{"compound": "tetragonal Hf2RhAu3", "space_group": "P4mm", "system": "+0.5% [110] uniaxial strain", "method": "HSE06", "atomic volume [Å3/atom]": 17.8}
{"compound": "rhombohedral Be6ZnS2Se5", "space_group": "R3m", "method": "PET-OMAD-S (machine-learned potential)", "atomic volume [Å3/atom]": 16.8}
{"compound": "Ga2Se2Te", "space_group": "I41md", "system": "-1% uniaxial strain along [001]", "method": "HSEsol", "atomic volume [Å3/atom]": 27.9, "experiment": "unstrained Ga2Se2Te (I41md): volume 28.26 Å³/atom (diffraction)"}
{"compound": "tetragonal CaCdYZn", "space_group": "P4mm", "method": "PET-OMat-S (machine-learned potential)", "atomic volume [Å3/atom]": 25.6}
{"compound": "Cu3Mn", "space_group": "R-3m", "method": "PET-OMat-S (machine-learned potential)", "remark": "not the ground state", "atomic volume [Å3/atom]": 11.9}
{"compound": "ilmenite-type CaSnO3", "method": "r2SCAN", "atomic volume [Å3/atom]": 13.5, "experiment": "volume 13.29 Å³/atom (diffraction)"}
{"compound": "tetragonal SiC", "space_group": "P42/mnm", "system": "-1.6% isotropic strain within the (001) plane", "method": "MACE-MPA-0 (machine-learned potential)", "atomic volume [Å3/atom]": 10.8, "experiment": "unstrained SiC (R3m): volume 10.36 Å³/atom (diffraction)"}
{"compound": "rhombohedral LuAuO2", "space_group": "R-3m", "method": "r2SCAN", "atomic volume [Å3/atom]": 15.7}
{"compound": "Rh2In2Sn", "space_group": "P-3m1", "system": "-1.5% biaxial strain in the (0001) plane", "method": "SevenNet-l3i5 (machine-learned potential)", "atomic volume [Å3/atom]": 19.8}
{"compound": "trigonal CaAl2C2", "space_group": "P-3m1", "system": "-1.2% isotropic strain within the (0001) plane", "method": "r2SCAN", "atomic volume [Å3/atom]": 12.7}
{"compound": "trigonal In2NP", "space_group": "P3m1", "system": "-0.75% isotropic strain within the (0001) plane", "method": "SevenNet-0+D3(BJ) (machine-learned potential)", "atomic volume [Å3/atom]": 20.1}
{"compound": "trigonal Sn6SiC", "space_group": "P3m1", "system": "-0.75% isotropic strain within the (0001) plane", "method": "PBEsol", "atomic volume [Å3/atom]": 27.5}
{"compound": "Ag2GaBO4", "space_group": "I-4", "system": "-0.75% biaxial strain in the (001) plane", "method": "N12-SX", "atomic volume [Å3/atom]": 11.3}
{"compound": "trigonal InGaSSe", "space_group": "P3m1", "method": "PET-OMAD-S+D3(BJ) (machine-learned potential)", "atomic volume [Å3/atom]": 23.4}
{"compound": "polar orthorhombic ZrO2", "system": "-0.5% isotropic strain within the (010) plane", "method": "PBEsol", "atomic volume [Å3/atom]": 11.1, "experiment": "unstrained ZrO2 (Pca21): volume 11.28 Å³/atom (diffraction)"}
{"compound": "orthorhombic Ga2BP3", "space_group": "Imm2", "method": "PET-MAD-S 1.6 (machine-learned potential)", "atomic volume [Å3/atom]": 17.0}
{"compound": "MgZn3STeSe2", "space_group": "Pmm2", "method": "PET-OMAD-S (machine-learned potential)", "atomic volume [Å3/atom]": 23.7}
{"compound": "rhombohedral NaLuO2", "space_group": "R3m", "method": "PET-OMAD-S (machine-learned potential)", "atomic volume [Å3/atom]": 13.0}
{"compound": "rhombohedral In5Al2P4As3", "space_group": "R3m", "method": "HSE06", "atomic volume [Å3/atom]": 25.3}
{"compound": "rhombohedral ordered Sn0.125Si0.875", "space_group": "R3", "method": "GFN1-xTB (tight binding)", "atomic volume [Å3/atom]": 20.5}
{"compound": "tetragonal ordered Ge0.25Si0.75", "space_group": "P-4m2", "system": "+1.6% [100] uniaxial strain", "method": "GFN1-xTB (tight binding)", "atomic volume [Å3/atom]": 22.7}
{"compound": "monoclinic Cu2Sc2SeSTe2", "space_group": "C2", "method": "r2SCAN+D3(BJ)-ATM", "atomic volume [Å3/atom]": 21.7}
{"compound": "orthorhombic TaRuN2", "space_group": "Pmm2", "method": "PBEsol", "atomic volume [Å3/atom]": 10.6}
{"compound": "NiAs-type BaO", "system": "-1% isotropic strain within the (10-10) plane", "method": "r2SCAN", "atomic volume [Å3/atom]": 20.3}